Simulation summary

Q: What does HSE06@PBE give for a neutral Ga vacancy (V_Ga) in InGaN₂ (indium gallium nitride) (Pmc2₁) (32 atoms per supercell)?
A: The calculated energy gap between occupied and unoccupied states is 0.475 eV, the cell spin magnetic moment is 3 μB and the max. atomic spin moment ms is 0.233 μB.

Q: What does DFT (LDA) give for cubic NbC?
A: The DOS near EF (about ±0.4 eV) is 0.373 states/eV per atom.

Q: What does DFT-HSE06 give for the (100) surface of Al2PAs (P-4m2) (17.9 Å film)?
A: The electron affinity χ is 4.21 eV.

Q: What does MACE-MPA-0 (machine-learned potential) give for IrCoSi₂ (iridium cobalt silicide) (P2₁)?
A: The V/N is 12.1 Å3/atom.

Q: What does DFT-r2SCAN give for the (112̄0) face of CuPt-ordered Ga₂PAs (film 8.0 angstroms in thickness)?
A: The ionization energy is 5.27 eV.

Task: estimate the revPBE+D3(BJ) result for Bi replacing Ge (Bi_Ge) (site 3 of 3) in Ge3 N8 Si3 (Pm) (1 of 6 replaced).
Answer: cell spin magnetic moment 0.999 μB and max. atomic spin moment ms 0.194 μB

Q: What does DFT-PBE give for a neutral F interstitial in alpha-TeO2 (P41212) (24-atom cell, Te-rich) (remark: doubtful: it includes the strain energy of another functional's geometry)?
A: The E_form is 0.02 eV.

Q: What does PET-OMat-S (machine-learned potential) give for the (110) face of B2 CoSi (film 11.8 angstroms in thickness)?
A: The surface formation energy is 0.82 J/m2.

Q: What does WC give for the (010) surface of SnSiO4 (P21212) (4.9 Å film)?
A: The ionization energy is 7.93 eV.

Q: What does DFT-PBEsol give for Rb substituting for K (14-fold site) in K3NaCr2O8 (P-3m1) (1 in 6) (remark: doubtful: it includes the strain energy of another functional's geometry)?
A: The substitution energy E_sub is 0.01 eV.

Experimentally, Cu3BiS3 (P212121) has a = 6.716, b = 7.723, c = 10.395 Å (diffraction, on the paper's own axes).
Task: estimate the DFT-PBE result for wittichenite (Cu₃BiS₃).
Answer: a-axis length 6.888 Å, unit cell dimension b 7.720 Å and cell length c 10.40 Å

Task: estimate the MACE-MPA-0 (machine-learned potential) result for CrTiZrN3 (Imm2).
Answer: Hill shear modulus 93.06 GPa, Young's modulus (Voigt–Reuss–Hill average) 245.1 GPa, ν (Hill average) 0.317, polycrystalline P-wave velocity 7.402 km/s, transverse elastic wave velocity in the polycrystal 3.834 km/s and Debye temperature from elastic constants 589.4 K

Q: What does DFT-PBE give for a neutral native Nb interstitial (Nbᵢ) in C2 Nb1 Si1 (P6₃mc) (32-site supercell, all Δμ = 0 relative to the elemental phases) (remark: doubtful: it includes the strain energy of another functional's geometry)?
A: The E_form is 2.34 eV.

Q: What does PBEsol+D3 give for an ultrathin sheet of Ga2 S1 Te1 (R3m) (layer count 1)?
A: The calculated minimum direct band gap is 1.046 eV.

Task: estimate the DFT-PBEsol result for CdHgTe₂ (cadmium mercury telluride) (P4̄m2).
Answer: mixing energy relative to HgTe and CdTe in the F4̄3m structure 4.624 meV/atom

Q: What does DFT-PBE give for the (111) face of PdSe₂ (palladium selenide) (Pa3̄) (film 3.7 angstroms in thickness)?
A: The surface formation energy is 0.43 J/m2.

Task: estimate the HSE06@PBE result for a neutral Se vacancy (V_Se) (site 2 of 5) in MgCdZn₃Se₅ (magnesium cadmium zinc selenide) (Imm2) (30 atoms per supercell).
Answer: calculated largest energy gap near the Fermi level 2.096 eV and calculated energy gap between occupied and unoccupied states 2.096 eV

Q: What does SevenNet-0+D3(BJ) (machine-learned potential) give for a neutral As vacancy (V_As) (site 5 of 5) in Al3 As5 In3 P1 (Pmm2) (24-site supercell, all Δμ = 0 relative to the elemental phases)?
A: The E_form is 3.42 eV.

Q: What does DFT-r2SCAN give for Ga2AlAs3 (Cm)?
A: The calculated largest energy gap near the Fermi level is 1.111 eV and the calculated energy gap between occupied and unoccupied states is 1.111 eV.

Q: What does PET-MAD-S 1.6 (machine-learned potential) give for a neutral Be interstitial in Cd3BeS2Se2 (Cmm2) (32-atom cell, from the pure elements)?
A: The E_form is 2.39 eV.

Q: What does WC give for Mo replacing Hf (Mo_Hf) in HfTa₂C₃ (hafnium tantalum carbide) (I4/mmm) (1 of 5 replaced)?
A: The DOS near EF (about ±0.4 eV) is 0.306 states/eV per atom.

In the lab, undoped HfO2 (amorphous) shows a band gap of 5.7 eV (electron energy loss spectroscopy).
Q: What does HSE03 give for Nb replacing Hf (Nb_Hf) in t-HfO₂ (doped at 1 in 8, biaxially strained by -2% in the (001) plane)?
A: The calculated largest energy gap near the Fermi level is 3.196 eV, the calculated energy gap between occupied and unoccupied states is 1.252 eV, the cell spin magnetic moment is 1 μB and the max. atomic spin moment ms is 0.787 μB.

Task: estimate the DFT (LDA) result for a thin (100)-oriented layer of Ta₃B₂ (tantalum boride) (approximately 9 Å thick, with Nb on the outermost Ta sites).
Answer: calculated band gap 0.00 eV

Q: What does WC give for C1 Si5 (Imm2)?
A: The calculated band gap is 0.00 eV.